DFT results

D019 Ti3Sn [P6_3/mmc, hexagonal] was studied in GGA-PBEsol, where its lowest optical phonon at the zone centre (negative if imaginary) equals 79.66 cm⁻¹.

Within Stillinger-Weber (force field), monoclinic CdZn2HgSeTe3 [Cm, monoclinic] is found to have a transverse speed of sound in a polycrystal of 1.806 km/s and an elastic Debye temperature of 195.1 K.

Measurements on CO2 (alpha-CO2 (cubic), Pa-3) find a highest zone-centre phonon of 2344 cm⁻¹ (film, 65 K, infrared transmission spectroscopy). Within rVV10, tetragonal CO2 (carbon dioxide) [P4_2/mnm, tetragonal] (pressure: 6 GPa) (remark: without LO-TO splitting) is found to have a highest zone-center phonon of 2289 cm-1.

Within PET-MAD-S 1.6 (machine-learned potential), In3GaSb4 [Pmm2] is found to have a volume of 33.4 Å³/atom.

Within r²SCAN, tetragonal SrCaS6 [P-4, tetragonal] is found to have a lowest optical phonon at the zone centre (negative if imaginary) of 78.77 cm⁻¹, a mean electronic relative permittivity of 6.040 and a long-wavelength refractive index (mean over directions) of 2.458.

trigonal W2TiSiC4 [P3m1, trigonal] ((0001)-plane biaxial strain: -1%) was studied in PET-MAD-S 1.6 (machine-learned potential) (remark: without LO-TO splitting), where its highest zone-center phonon equals 770 cm-1.

Within PET-MAD-S 1.6 (machine-learned potential), rhombohedral Hf2SnN [R-3m, rhombohedral] (remark: without LO-TO splitting) is found to have a highest zone-center phonon of 512 cm-1.

orthorhombic Hf3NbCN3 [Pmmm, orthorhombic] was studied in r²SCAN, where its volume equals 11.6 Å³/atom.